## K2VBr3F in Immm, in the K2VCl3F lattice
PBEsol results
net moment: 0.43 μB/atom

## YCo2Ag in P4/mmm, in the ScCo2Ag lattice
LDA results
net moment: 0.38 μB/atom

## NiGaAl in F-43m, in the CuGaAl lattice
PBEsol results
net moment: 0.00 μB/atom

## FeIr3 in I4/mmm
OFR2 results
net moment: 0.79 μB/atom

## V2Co3 in I4/mmm, at 8 GPa
PBEsol results
net moment: 0.36 μB/atom

## LiMnSb in P4/nmm
PBEsol results
remark: not the ground state
net moment: 1.29 μB/atom

## Fe2PtPd in P4/mmm, +1.6% biaxial strain in the (001) plane
HLE17 results
net moment: 1.72 μB/atom

## TiNbO4 in I-4m2, -2% uniaxial strain along [001]
r²SCAN results
net moment: 0.11 μB/atom

## MnIrRhSn in Pmmm
WC results
remark: not the ground state
net moment: 1.06 μB/atom

## MnNi3Ga2 in P-3m1, -0.75% isotropic strain within the (0001) plane
MS-PBEl results
net moment: 0.74 μB/atom

## FeGa2S4 in P-42m, on the lattice of FeGa2Se4
LAK results
net moment: 0.57 μB/atom

## CrC4 in P4/mnc
r²SCAN results
net moment: 0.54 μB/atom

## L10 MnNi
LDA results
net moment: 2.08 μB/atom

## Fe5Ru in Cmmm
PBEsol results
net moment: 1.98 μB/atom

## full-Heusler MnCo2Al
r2SCAN+SOC results
net moment: 1.04 μB/atom
experimental value: saturation moment per atom = 1.018 μB

## CaNi4O8 in R-3m, uniaxial [0001] strain of -1.5%
HISS results
net moment: 0.15 μB/atom

## LiLa2RuO6 in C2/m
TASK results
remark: not the ground state
net moment: 0.30 μB/atom

## YMnPb in P6_3/mmc, in the ScMnPb lattice
HSE06 results
net moment: 1.51 μB/atom

## HfV4Se10 in P-3m1
PBEsol results
net moment: 0.28 μB/atom

## CaMn2P2 in P-3m1, uniaxial [0001] strain of +1.5%
r²SCAN results
net moment: 1.23 μB/atom

## hexagonal iron germanide in P6/mmm
r²SCAN results
net moment: 1.10 μB/atom
experimental value: FeGe (cubic B20, P213): saturation moment per atom = 0.5 μB

## LaPdMnGe2 in I-4m2, under an applied pressure of 5 GPa
LDA results
net moment: 0.58 μB/atom

## MgCeSn in I4/mmm, +2% biaxial strain in the (100) plane
HSE06 results
net moment: 0.39 μB/atom

## MnZn3Te4 in P-42m, -1.6% biaxial strain in the (110) plane
revM11 results
net moment: 0.00 μB/atom